DFT results

| Crystal | Space group | Case | Method | Remark | Result | experiment |
|---|---|---|---|---|---|---|
| CdHg2Zn2Te5 | Cm, #8 | - | HISS | - | calculated width of the largest electronic gap close to E_F 1.288 eV; calculated E_gap (HOMO-LUMO) 1.288 eV | - |
| PdCuGaO4 | Imma, #74 | V_{Cu}^{0} center, 28 atoms/cell | HSE06 | doubtful | calculated width of the largest electronic gap close to E_F 0.358 eV | - |
| Y5ScN6 | C2/m, #12 | - | CAM-B3LYP | - | calculated width of the largest electronic gap close to E_F 3.873 eV; calculated E_gap (HOMO-LUMO) 3.873 eV | - |
| wolframite InTaO4 | P2/c | Ge substituting for Ta, 1 in 4 | RS-DDH | - | calculated width of the largest electronic gap close to E_F 3.685 eV; calculated E_gap (HOMO-LUMO) 1.189 eV; net spin magnetic moment per cell 1 μB; maximum local spin moment 0.398 μB | - |
| AgP2BiS6 | P-1, #2 | Zr_{Bi} center, substitution level 1/4 | HSE06 | - | calculated width of the largest electronic gap close to E_F 1.168 eV; calculated E_gap (HOMO-LUMO) 0.997 eV; net spin magnetic moment per cell 1 μB; maximum local spin moment 0.560 μB | undoped AgP2BiS6 (P-1): band gap = 1.7 eV (powder, 295 K, diffuse reflectance) |
| BaHgSe2 | Pmc2_1, #26 | - | r2SCAN | - | calculated width of the largest electronic gap close to E_F 1.195 eV; calculated E_gap (HOMO-LUMO) 1.195 eV | band gap = 1.56 eV (optical diffuse reflectance spectroscopy) |
| α-Si3N4 | P31c | - | HISS | - | calculated width of the largest electronic gap close to E_F 7.002 eV; calculated E_gap (HOMO-LUMO) 7.002 eV | optical gap = 5.6 eV (powder, diffuse reflectance edge) |
| Fr3Cu3As2 | R-3m, #166 | V_{Cu}^{0} center, 32 atoms/cell | HSE06 | - | calculated width of the largest electronic gap close to E_F 1.225 eV; calculated E_gap (HOMO-LUMO) 0.000 eV | - |
| Ba3Hf2O7 | I4/mmm, #139 | - | MS-PBEl | - | calculated width of the largest electronic gap close to E_F 3.889 eV; calculated E_gap (HOMO-LUMO) 3.889 eV | - |
| chalcopyrite ZnSiAs2 | I-42d | Ru substituting for Si, 1 in 8 | PBEsol | - | calculated width of the largest electronic gap close to E_F 0.330 eV; calculated E_gap (HOMO-LUMO) 0.330 eV | undoped ZnSiAs2 (chalcopyrite, I-42d): band gap = 1.7 eV (298 K) |
| Ti2GeO6 | C2/c, #15 | Al_{Ge} center, substitution level 1/4 | HSE06 | - | calculated width of the largest electronic gap close to E_F 4.630 eV; calculated E_gap (HOMO-LUMO) 0.345 eV; net spin magnetic moment per cell 1 μB; maximum local spin moment 0.282 μB | - |
| disodium hexatitanate | C2/m, #12 | V_{O}^{0} center (site 1 of 7), 42 atoms/cell | DD-PBE0 | - | calculated width of the largest electronic gap close to E_F 3.162 eV; calculated E_gap (HOMO-LUMO) 1.613 eV; net spin magnetic moment per cell 2 μB; maximum local spin moment 0.611 μB | undoped Na2Ti6O13 (C2/m): band gap = 3.5 eV (powder) |